crystal; symmetry; system; observed; theory; result
Gd2S3-type Sc2O3; Pnma; -; Sc2O3 (Ia-3): band gap = 5.9 eV (single crystal); HSE06; calculated minimum direct energy gap 3.97 eV
CuMo2O7; P2/c; -; -; r²SCAN+U+rVV10; enthalpy of formation -1.60 eV per atom
AsTe5; P-3m1, No. 164; -; -; r²SCAN+rVV10; "theoretical density 6.65 g cm⁻³; energy above the lowest-energy combination of other phases 79 meV atom⁻¹; cohesive energy of the solid 2.50 eV per atom; electronic DOS g(EF) 0.54 per eV per atom"
SiF4; I-43m; -; density = 2.12 g/cm³ (cubic); r²SCAN+rVV10; "theoretical density 2.40 g cm⁻³; energy above the lowest-energy combination of other phases -3327 meV atom⁻¹; cohesive energy of the solid 5.07 eV per atom"
CaMg2Bi2; P-3m1, No. 164; -; -; the RPA on formation and cohesion (on r²SCAN's orbitals); "ΔEf^RPA -0.70 eV per atom; RPA cohesive energy 2.57 eV per atom"
Ta2WRu; Fm-3m; (110) surface; -; r2SCAN; E_surf 3.13 J/m^2
InSbTe3; R3m, No. 160; -; -; r²SCAN+rVV10; "theoretical density 6.40 g cm⁻³; energy above the lowest-energy combination of other phases 15 meV atom⁻¹; cohesive energy of the solid 2.85 eV per atom"
La2Ni2Ge(112) surface; Immm, No. 71; non-spin-polarized; -; r2SCAN; E_surf 0.97 J/m^2
RbGa3; I-4m2, No. 119; -; -; r2SCAN; enthalpy of formation -0.22 eV per atom
Cu2MgIn2S5; C222_1, No. 20; -; -; r2SCAN; enthalpy of formation -0.83 eV per atom
Sr2(CN2)Br2; C2/m; -; -; r2SCAN; "theoretical density 3.86 g cm⁻³; energy above the lowest-energy combination of other phases -35 meV atom⁻¹; cohesive energy of the solid 4.98 eV per atom"
Ni2Si; Pnma; -; Young's modulus = 160.88 GPa; r2SCAN; "shear modulus 72 GPa; Young's modulus of elasticity 195 GPa"
Sr2Se3; P-1; -; -; r²SCAN+rVV10; "shear modulus 18 GPa; Young's modulus of elasticity 47 GPa"
V2Cr2C3; Cmcm; -; -; r2SCAN; mean atomic volume 9.4 A^3/atom
NaAgCdS2; P3m1, No. 156; -; -; r²SCAN+rVV10; net spin moment 0.00 Bohr magnetons per atom
ZrFe5Si3(21-2) surface; P2_1/m, No. 11; -; -; r2SCAN; E_surf 1.97 J/m^2
TiAl3C3; P63/mmc; -; -; r2SCAN; bulk elastic modulus 193 GPa
CaMn6Sn6; P6/mmm; -; -; r2SCAN; enthalpy of formation -0.16 eV per atom
GeAs2Te4; R-3m, No. 166; -; density = 6.26 g/cm³ (trigonal, X-ray density); r²SCAN+rVV10; "theoretical density 6.22 g cm⁻³; cohesive energy of the solid 2.88 eV per atom"
CaAg2Te2; P-3m1, No. 164; -; -; r²SCAN+rVV10; "theoretical density 6.28 g cm⁻³; energy above the lowest-energy combination of other phases 23 meV atom⁻¹; cohesive energy of the solid 3.51 eV per atom"
SnGeO4; I-4, No. 82; -; -; r2SCAN; net spin moment 0.00 Bohr magnetons per atom
In2Ga4O9; P-3c1, No. 165; -; -; HSE06; calculated minimum direct energy gap 3.78 eV
Zr2Ti3Ge4; P2_1/c, No. 14; -; -; r2SCAN; bulk elastic modulus 141 GPa
3R-copper(I) gallium oxide; -; -; volume = 11.32 Å³/atom (diffraction); r²SCAN+U; mean atomic volume 10.9 A^3/atom